First-principles data

Crystal  Symmetry  Case  experimental value  Method  Bulk modulus [GPa]
TaIr2Al5  #139  -  -  DFT-HSE06  175
Ir2Co3PtAl2  #47  -  -  DFT-PBEsol  221
Pb4Nb2O9  #176  -  -  SevenNet-l3i5 (machine-learned potential)  81
Fe6AlGe2  #189  -  -  MACE-MPA-0 (machine-learned potential)  151
ZnCd3Te4  Pm-3m  -  -  DFT-PBEsol  58
Be8ZrTa3  #69  -  -  PET-OMat-S (machine-learned potential)  152
ReNi5Al  #123  -  -  DFT-PBEsol  180
KHF2  C2/m  on the lattice of TlHF2  unstrained KHF2 (I4/mcm): bulk modulus = 25.1 GPa (powder)  SevenNet-0 (machine-learned potential)  10
LuOH  #166  -  -  DFT-r2SCAN  132
Pb6SnSSe6  #160  -  -  DFT-PBEsol  55
NiCd3  #221  -  -  DFT-r2SCAN  93
Ni4Ru5Cu  #123  -  -  MACE-MPA-0 (machine-learned potential)  246